crystal & space group & case & method & V/N [Å³ per atom] & expt. \\
\hline
C$_5$H$_5$Br$_2$N & Pca2$_1$, No. 29 & pressure: 3 GPa & r2SCAN+D3(BJ) & 11 & C5H5Br2N (Pca21) at ambient pressure: volume = 13.59 Å³/atom (293 K, diffraction) \\
Rh$_3$Pb$_2$S$_2$ (rhodium lead sulfide) & R$\bar{3}$m, No. 166 & (0001)-plane biaxial strain: +0.8% & DFT-PBEsol & 19 & - \\